Computed values

rVV10 gives C$_8$H$_{28}$F$_6$N$_2$O$_4$V$_2$ (P-1) (at 1 GPa) a max. atomic spin moment m$_s$ of 0.748 μ_B. rVV10 predicts that perfluoropentacene (C$_{22}$F$_{14}$) (C2/m) has a theoretical electronic band gap of 2.12 eV. Experiment gives C22F14 (P21/c) a band gap of 2.5 eV (film, 10 nm). DFT (r2SCAN) gives SrIr2B2 (Fddd) an average volume per atom of 15.4 Å³/atom. As measured, it has a volume of 15.19 Å³/atom (diffraction). DFT (r2SCAN) gives lead orthogermanate (Pb$_2$GeO$_4$) (I4/mmm) a photon energy at which the absorption coefficient reaches 10 μm⁻¹ of 3.359 eV, a power reflection coefficient at 589 nm of 21.04 %, a n(589 nm) of 2.694, an extinction coefficient at 589 nm of 0.000, a n(193 nm) of 2.662 and an extinction coefficient at 193 nm of 1.640. PET-OMat-S (machine-learned potential) predicts that Ba6AlSnSb (P-6) has a lowest q = 0 optical phonon frequency ν$_{opt}$ (minus sign if imaginary) of 42.99 1/cm. r²SCAN+rVV10 gives C$_{15}$Bi$_2$O$_{15}$W$_3$ (P-1) (at 1 GPa) (remark: without LO-TO splitting) a maximum zone-center phonon frequency (no LO-TO splitting) of 2133 1/cm. AM05 predicts that Sn2Ge3Si3 (Amm2) has an average volume per atom of 24.8 Å³/atom. DFT (r2SCAN) predicts that dolomite (CaMgC$_2$O$_6$) (remark: without LO-TO splitting) has a maximum zone-center phonon frequency (no LO-TO splitting) of 1453 1/cm. Experimentally, CaMgC2O6 (R-3) has a highest zone-centre phonon of 1441 cm⁻¹ (295 K, Raman). PET-OMat-S (machine-learned potential) predicts that cobalt phosphoselenide (CoPSe) (P2$_1$/c) has a Hill shear modulus of 93.83 GPa, a polycrystalline Young's modulus (Hill) of 228.3 GPa, a Hill-averaged Poisson ratio of 0.216, an aggregate compressional wave velocity V$_P$ of 6.464 km s⁻¹, a transverse elastic wave velocity in the polycrystal of 3.888 km s⁻¹ and a Θ$_D$ (elastic) of 518.4 K. DFT (r2SCAN) predicts that RhPd8 (I4/mmm) has an average volume per atom of 14.8 Å³/atom. PBEsol+D3 gives CaF2 (P63/mmc) (at 8 GPa) an average volume per atom of 10.7 Å³/atom. Experimentally, CaF2 (Fm-3m) at ambient pressure has a volume of 13.50 Å³/atom (100 K, diffraction). v2-sregTM gives HfPd (P4/nmm) a DOS near E$_F$ (about ±0.2 eV) of 0.812 states/eV per atom and an average Fermi velocity of 2.611 10⁵ m/s. AM05 gives niobium arsenide (NbAs) (Cmcm) (remark: doubtful: it includes the strain energy of another functional's geometry) a ΔE$_f$ of -0.65 eV per atom. DFT (r2SCAN) predicts that Sc4NiPt3Cu4Sn4 (P-43m) (+2% biaxial strain in the (001) plane) has a DOS near E$_F$ (about ±0.4 eV) of 0.329 states/eV per atom and an average in-plane stress (σ$_{xx}$ + σ$_{yy}$)/2 (tensile > 0) of 0.880 GPa. vdW-DF-C09 gives MoWAl$_6$ (C2/m) a theoretical electronic band gap of 0.00 eV. hybrid DFT (HSE06) predicts that Sr4BiSbBr2 (P21/m) has an a-axis length of 9.332 angstrom, a cell parameter along the b axis of 4.835 angstrom, a cell length c of 13.45 angstrom, a crystal density of 4.610 g/cc, an average nearest-neighbor distance of 3.295 angstrom and a β (conventional cell) of 92.92 degrees.